DFT results

Compound & Symmetry & System & measured & Method & Remark & Result \\
\hline
MoSTe & R3m & sheet, 2 layers & - & LDA & doubtful & IP 3.71 eV \\
GeSiO4 & C2221 & N substituting for O (site 1 of 2), 1 in 16 & - & PBE & - & net spin magnetic moment per cell 1 Bohr magnetons; highest spin magnetic moment among all atomic sites 0.564 Bohr magnetons \\
tetragonal Fe$_2$NiPt & No. 123 & - & - & PBEsol & - & C$_{12}$ 192.1 GPa; C$_{13}$ 162.2 GPa; C$_{33}$ 335.3 GPa; C$_{44}$ 139.3 GPa; Poisson's ratio (Hill) 0.291 \\
trigonal H$_2$Mg$_2$O$_3$ & No. 164 & two-dimensional crystal, 2 monolayers & - & r²SCAN+D3(BJ) & - & geometric thickness (center to center of the outermost atoms) 13.65 Å; average layer-to-layer distance 7.232 Å \\
rock-salt ScSb & Fm-3m & (001) surface, 14.7 Å film & - & MACE-MPA-0 (machine-learned potential) & - & specific surface energy 0.54 J m⁻² \\
monoclinic ordered In$_{0.5}$Ga$_{0.25}$Al$_{0.25}$Sb$_{0.375}$As$_{0.625}$ & No. 6 & - & - & PET-OMAD-S (machine-learned potential) & - & B$_0$ 52 GPa \\
pyrite-type ruthenium dioxide (110) & - & thickness t = 6.8 Å & - & PBEsol & - & near-Fermi-level density of states (DOS, window half-width ≈ 0.2 eV) 0.613 states/eV per atom \\
triclinic potassium iodate & No. 1 & - & optical gap 4.02 eV (single crystal, 298 K, optical absorption edge) & PBE0 & - & computed widest band gap in the vicinity of the Fermi level 4.652 eV; computed HOMO-LUMO gap 4.652 eV \\
tetragonal MnNiZn$_2$ (110) & No. 123 & thickness t = 7.4 Å & - & PBEsol & doubtful: it includes the strain energy of another functional's geometry & specific surface energy 1.89 J m⁻² \\
rhombohedral CrGeTe$_3$ & No. 148 & two-dimensional crystal, layer number N = 1 & - & LDA & doubtful: it includes the strain energy of another functional's geometry & formation energy from the elements -0.03 eV atom⁻¹ \\
hcp aluminum & No. 194 & - & Al (Fm-3m): volume 16.60 Å³/atom (diffraction) & LDA & - & cell volume per atom 16.0 A^3/atom \\
rhombohedral Al$_4$Mg (10$\bar{1}$1) & No. 166 & thickness t = 5.0 Å & - & LDA & doubtful: it includes the strain energy of another functional's geometry & specific surface energy 1.02 J m⁻² \\
beta-silicon carbide & - & - & shear modulus 191 GPa (β), Young's modulus 430 GPa (β, cubic), C11 395 GPa (3C, single crystal), C12 142 GPa (cubic), C44 252 GPa (β (zincblende)), Poisson's ratio 0.14 (3C (β)) & PBE & - & Voigt–Reuss–Hill shear modulus 191.6 GPa; Young's modulus (Voigt–Reuss–Hill average) 442.3 GPa; C$_{11}$ 389.5 GPa; C$_{12}$ 125.1 GPa; C$_{44}$ 245.7 GPa; Poisson's ratio (Hill) 0.154 \\
trigonal Al$_5$GaSb$_6$ & No. 156 & tin substituting for aluminum (site 1 of 5), 1 out of 15 & - & r2SCAN & - & cell parameter a 4.401 Å; c lattice constant 21.41 Å; mean dopant–neighbour distance over the 4 closest atoms 2.871 Å; atomic volume change ΔΩ/Ω$_0$ 1.685 % \\
rock-salt lithium chloride & - & - & optical gap 8.6 eV (lowest absorption peak) & HSE06 & - & computed E$_g$ 7.64 eV \\
molybdenum diselenide (MoSe$_2$) & - & two-dimensional crystal & - & PBEsol+U & - & IP 5.35 eV \\
scheelite-type hafnium germanate & - & - & volume 10.34 Å³/atom (diffraction) & PBEsol & - & cell volume per atom 10.3 A^3/atom \\
monoclinic MoSSe & No. 8 & two-dimensional crystal, 2 monolayers & - & HSE06@PBE & - & computed min. direct gap 1.903 eV \\
Ru3Co & C2/m & (001) surface, 13.7 Å film & - & PBEsol & - & mean NN distance 2.542 Å; film thickness t from the outermost nuclear positions 12.02 Å; min. internuclear distance 2.518 Å \\
tetragonal LaNbO$_8$Si$_2$ & No. 119 & - & - & SevenNet-l3i5 (machine-learned potential) & - & lowest optical-branch frequency at the BZ center (negative for an imaginary mode) 85.01 cm^-1 \\
rhombohedral CuIInP (11$\bar{2}$0) & No. 160 & thickness t = 18.6 Å & - & PBE & - & CBM depth below vacuum 3.97 eV \\
rhombohedral BiSSbTe$_2$ & No. 160 & two-dimensional crystal, 2 monolayers & - & LDA+SOC & doubtful: the gap is so narrow that the bands may be crossed or inverted & computed E$_g$ 0.08 eV \\
trigonal Al$_2$GaN$_3$ & No. 156 & carbon substituting for nitrogen (next to 4 Al), 1 out of 12 & - & PBEsol & doubtful: the moment doesn't fit the electron count, so bands are partly filled on this k-mesh & net spin magnetic moment per cell 0.765 Bohr magnetons; highest spin magnetic moment among all atomic sites 0.264 Bohr magnetons \\
rhombohedral GaInMgO$_4$ & No. 160 & lithium substituting for magnesium, 1 out of 4 & - & PBE & - & computed widest band gap in the vicinity of the Fermi level 1.806 eV; computed HOMO-LUMO gap 0.000 eV \\